Calculated properties

In experiments on GdPd3As2 (C2/m), a = 16.563, b = 4.046, c = 9.937 Å (single crystal, single-crystal X-ray diffraction, on the paper's own axes).
Task: estimate the PBE+U result for GdPd3As2 (C2/m).
Answer: a 16.75 Å, cell parameter along the b axis 4.094 Å, unit-cell edge length c 10.08 Å and lattice angle β of the conventional cell 107.8 deg

Task: estimate the LDA (VWN) result for hexagonal Cd1 Se1 (No. 194) (remark: doubtful).
Answer: electronic density of states near the Fermi level (within about 0.4 eV) 0.070 states/eV per atom

Task: estimate the PET-OMAD-S (machine-learned potential) result for SnSi7C8 (R3m).
Answer: Hill-averaged shear modulus GH 152.5 GPa, polycrystalline Young's modulus (Hill) 364.4 GPa, elastic stiffness c11 422.3 GPa, elastic stiffness c12 108.1 GPa, elastic stiffness c13 59.94 GPa and elastic stiffness c33 490.9 GPa

Task: estimate the SCAN result for cubic Cd2 Li1 Pt1 (No. 225).
Answer: electronic density of states near the Fermi level (within about 0.2 eV) 0.303 states/eV per atom and ⟨vF⟩ 10.78 10⁵ m/s

Task: estimate the EAM (force field) result for monoclinic Al5 Co1 Pt1 (No. 8).
Answer: lowest optical phonon frequency at Γ (imaginary shown as negative) 89.73 cm-1

Task: estimate the DFT (PBEsol) result for cubic Ba2 O6 Ti1 Zr1 (No. 225) (initial symmetry R3m) (remark: without LO-TO splitting).
Answer: ω_max(Γ) 770 cm-1

Q: What does PET-MAD-S 1.6 (machine-learned potential) give for HfTiWN3 (P3m1) (remark: doubtful: it relaxed to a cell whose proportions differ from the given one's by over 8%)?
A: The enthalpy of formation is -1.25 eV/atom.

In the lab, O4 Si1 Zr1 (body-centred tetragonal, I41/amd) shows a band gap of 6.5 eV (approximate experimental value).
Q: What does DFT (PBEsol) give for tetragonal O4 Si1 Zr1 (No. 115)?
A: The calculated energy band gap is 2.08 eV.

Q: What does DFT (PBE) give for a 2D sheet of Fe1 Ga2 S4 (remark: not the ground state)?
A: The electronic density of states near the Fermi level (within about 0.2 eV) is 0.485 states/eV per atom, the spin polarization near the Fermi level is -54.07 % and the largest atomic spin magnetic moment is 3.307 μB.

Q: What does rigid-ion Morse (force field) give for trigonal Mg1 O2 Zn1 (No. 164) (+2.4% [11-20] uniaxial strain)?
A: The lowest optical phonon frequency at Γ (imaginary shown as negative) is 85.51 cm-1.

Task: estimate the AM05 result for orthorhombic Ba2 O6 Sc1 Ta1 (No. 38) (remark: doubtful: it includes the strain energy of another functional's geometry).
Answer: enthalpy of formation -3.11 eV/atom

Q: What does PBE+D3(BJ) give for rhombohedral Bi1 Sb1 Se3 (No. 160)?
A: The enthalpy of formation is -0.33 eV/atom.